{"formula": "NaH4WNS4", "sg": "I-4, No. 82", "xc": "PET-MAD-S 1.6+D3(BJ) (machine-learned potential)", "lowest zone-center optical phonon frequency (negative if imaginary) [cm⁻¹]": -35.67}
{"formula": "GaAlN2", "sg": "Cm, No. 8", "case": "under uniaxial strain of +2.25% in the [100] direction, other dimensions fixed", "xc": "PBEsol", "lowest zone-center optical phonon frequency (negative if imaginary) [cm⁻¹]": 151.7, "mean electronic dielectric constant ε∞": 5.256, "static refractive index n(0) averaged over directions": 2.293, "experiment": "Al0.5Ga0.5N (alloy, P63mc): electronic permittivity 4.4 (film, in the basal plane, infrared ellipsometry)"}
{"formula": "K2MnCl4Br2", "sg": "I4/mmm, No. 139", "case": "(001) plane strained biaxially by -1.2%", "xc": "PBEsol", "lowest zone-center optical phonon frequency (negative if imaginary) [cm⁻¹]": -27.78}
{"formula": "GeO", "sg": "Pmn21, No. 31", "xc": "LDA", "lowest zone-center optical phonon frequency (negative if imaginary) [cm⁻¹]": 108.0}
{"formula": "In3Ga3As4Bi2", "sg": "P3m1, No. 156", "xc": "PET-MAD-S 1.6 (machine-learned potential)", "lowest zone-center optical phonon frequency (negative if imaginary) [cm⁻¹]": 23.12}
{"formula": "MgO2", "sg": "Pa-3", "case": "-3% uniaxial strain along [001]", "xc": "WC", "lowest zone-center optical phonon frequency (negative if imaginary) [cm⁻¹]": 208.2}
{"formula": "Rh2CdPb3", "sg": "Fmmm", "xc": "PET-MAD-S 1.6 (machine-learned potential)", "lowest zone-center optical phonon frequency (negative if imaginary) [cm⁻¹]": -41.37}
{"formula": "Ag3AsSe4", "sg": "P-43m, No. 215", "xc": "SevenNet-l3i5 (machine-learned potential)", "lowest zone-center optical phonon frequency (negative if imaginary) [cm⁻¹]": 21.48}
{"formula": "Mg9InAl2", "sg": "P4/mmm", "xc": "SevenNet-0 (machine-learned potential)", "lowest zone-center optical phonon frequency (negative if imaginary) [cm⁻¹]": 50.35}
{"formula": "SrPt3Ga2", "sg": "P6/mmm, No. 191", "xc": "PBEsol", "lowest zone-center optical phonon frequency (negative if imaginary) [cm⁻¹]": 48.82, "basal-plane ρe-ph at 300 K [micro-ohm cm]": 33.51, "phonon-limited resistivity along the c axis at 300 K [micro-ohm cm]": 4.236, "dimensionless electron–phonon coupling λel-ph": 0.300, "electron mean free path at 300 K [nm]": 14.61}
{"formula": "Sn3NO4F3", "sg": "R3, No. 146", "case": "pressurized to 10 GPa", "xc": "HISS", "lowest zone-center optical phonon frequency (negative if imaginary) [cm⁻¹]": 64.15}
{"formula": "W2NiAl3", "sg": "R-3m, No. 166", "case": "uniaxially strained by -1.5% along [0001]", "xc": "CHGNet 0.3.0 (machine-learned potential)", "lowest zone-center optical phonon frequency (negative if imaginary) [cm⁻¹]": -84.05}